r2SCAN+U gives the (310) face of CaMn4O5 in I4/m, no. 87 a surface energy of 0.8 J/m².

r2SCAN, with independent particles gives DyTm3Hg4 in Im-3m, no. 229 a film's extinction coefficient k at 193 nm of 1.97, a film's refractive index n at 193 nm of 1.34 and a thickness for an optical density of 3 at 193 nm of 56 nm.

r2SCAN+rVV10 gives Ba3GeO4 in Pmn21, no. 31 a net moment of 0.0 μB per atom.

In the lab, Bi2Ge3Te6 (R3m) shows a volume of 28.37 Å³/atom (diffraction). r2SCAN+rVV10 gives Bi2Ge3Te6 in Cm, no. 8 a volume of 31 Å³ per atom.

DFT-HSE06 predicts that LiGaGeO4 in R3, no. 146 (carriers: electrons) has a least vertical distance from the electrons' band to the next, near its edge, in HSE06 of 2.22 eV and a least vertical distance from the electrons' band to the next, near its edge, in HSE06, up to 5 eV of 2.22 eV.

DFT-r2SCAN predicts that Pt8Ir2Te3Se17 in Pm, no. 6 (temperature: 300) has a lattice thermal conductivity in its best direction at 300 K by the Boltzmann equation in r2SCAN of 39.45 W/(m K), a mean lattice thermal conductivity with one isotope of each element at 300 K by the Boltzmann equation in r2SCAN of 19.73 W/(m K), a share of the heat-carrying phonons' scattering that is by four-phonon collisions at 300 K by the Boltzmann equation in r2SCAN of 5.6 %, a free path beyond which half of the heat is carried at 300 K by the Boltzmann equation in r2SCAN of 103.7 nm, a lattice thermal conductivity along a at 300 K by the Boltzmann equation in r2SCAN of 14.91 W/(m K) and a lattice thermal conductivity along b at 300 K by the Boltzmann equation in r2SCAN of 39.45 W/(m K).

r2SCAN+U predicts that Na3CaFe2(PO4)3 in C2/m, no. 12 has a volume of 12 Å³ per atom.

DFT-r2SCAN gives BaLa3LuSi3O13 in P63 a shear modulus of 58 GPa and a Young's modulus of 150 GPa.

DFT-r2SCAN predicts that Re6OsPt in P-6m2, no. 187 has a bulk modulus of 381 GPa.

DFT-PBEsol predicts that LaIrB in P21/c has an energy of formation of -0.6 eV per atom.

DFT-r2SCAN gives the (100) face of MgTa2S4 in Pnnm, no. 58 (remark: may be polar) a surface energy of 1.0 J/m².

DFT-r2SCAN gives OsIr in Pmma a net moment of 0.0 μB per atom.